DFT-PBEsol predicts that hexagonal BeF2 (P6_222) has an atomic volume of 12.3 Å3/atom. When it is measured, the volume is 12.43 Å³/atom (diffraction).

rev-vdW-DF2 gives tetragonal GaCsO2 (P4/mmm) an atomic volume of 18.2 Å3/atom.